Calculated properties

At the r2SCAN+U+rVV10 level, NaNi2ScO6 (Cc) shows an average volume per atom of 12 A^3/atom.

At the r²SCAN level, Ta2FeNiGe2 (Pmn21) shows an average volume per atom of 14 A^3/atom.

According to r²SCAN, Co9Ge (Cmmm) has an average volume per atom of 11 A^3/atom.

According to r²SCAN, CaY2Sb2Te (Immm) has an average volume per atom of 31 A^3/atom.

According to r2SCAN+rVV10, NaSn2Sb2 (R-3m) has an average volume per atom of 30 A^3/atom.

According to PBEsol, L10 PtZn (P4/mmm) has an average volume per atom of 14 A^3/atom. When it is measured, the volume is 14.40 Å³/atom (diffraction).

At the r2SCAN+rVV10 level, KI (Pm-3m) shows an average volume per atom of 38 A^3/atom. When KI (Fm-3m) is measured, the volume is 44.09 Å³/atom (diffraction).

At the r²SCAN level, calcite-type GaBO3 (R-3c) shows an average volume per atom of 9 A^3/atom. In the lab, GaBO3 (R-3c) shows a volume of 8.53 Å³/atom (100 K, diffraction).

According to r²SCAN, KPbBiTeO6 (P1) has an average volume per atom of 16 A^3/atom.

According to r²SCAN, LaLuB2O6 (P2_1/c) has an average volume per atom of 12 A^3/atom.

According to r2SCAN+rVV10, BaAg2O2 (I4_1/amd) has an average volume per atom of 18 A^3/atom.

According to r²SCAN, Ta3Re (Fm-3m) has an average volume per atom of 17 A^3/atom.

At the r²SCAN level, molybdenum(IV) oxide (I4_1/a) shows an average volume per atom of 11 A^3/atom. As measured, MoO2 (P21/c) has a volume of 10.96 Å³/atom (diffraction).

According to r2SCAN+rVV10, HgZn3Si21P3 (P-31m) has an average volume per atom of 21 A^3/atom.

At the r²SCAN level, KNa2AuO2 (Ibam) shows an average volume per atom of 16 A^3/atom. In experiments on KNa2AuO2 (Pnnm), the volume is 18.71 Å³/atom (diffraction).

At the r2SCAN+rVV10 level, Be2CdGe5As2Te2 (P-4m2) shows an average volume per atom of 23 A^3/atom.

At the r2SCAN+rVV10 level, CdAl (P6_3/mmc) shows an average volume per atom of 19 A^3/atom.

According to r2SCAN+rVV10, Ca4SnSe5 (I4/m) has an average volume per atom of 26 A^3/atom.

At the r2SCAN+rVV10 level, YBi2O4Cl (P4/mmm) shows an average volume per atom of 16 A^3/atom. When YBi2O4Cl (P4/mmm) is measured, the volume is 16.46 Å³/atom (diffraction).

At the r²SCAN level, Hf11Au6N6 (Cmcm) shows an average volume per atom of 15 A^3/atom.

According to r²SCAN, Ti5Ta2Si2N10 (P-3m1) has an average volume per atom of 10 A^3/atom.

At the r²SCAN level, KZr3C2S2 (R-3m) shows an average volume per atom of 17 A^3/atom.

At the r²SCAN level, PbCe2ThGe4O16 (C2) shows an average volume per atom of 12 A^3/atom.

At the r²SCAN level, MgAu3 (I4/mmm) shows an average volume per atom of 17 A^3/atom. When MgAu3 (Cmcm) is measured, the volume is 16.92 Å³/atom (diffraction).

According to r²SCAN, AcTiO3 (I4/mcm) has an average volume per atom of 13 A^3/atom.

According to r2SCAN+U, GaVO4 (P3121) has an average volume per atom of 15 A^3/atom.

At the r²SCAN level, MoSi2-type HfPd2 shows an average volume per atom of 17 A^3/atom.

At the HSE06 level, ZnHfO3 (R3c) shows an average volume per atom of 12 A^3/atom.

According to PBEsol, Ta2IrC2 (I4/mmm) has an average volume per atom of 12 A^3/atom.

According to r²SCAN, FeNiSi (Pnma) has an average volume per atom of 11 A^3/atom.

According to PBEsol, Ta4AuC2 (P6_3/mmc) has an average volume per atom of 14 A^3/atom.

According to r2SCAN+rVV10, Cu3In2GaSe6 (C2) has an average volume per atom of 23 A^3/atom.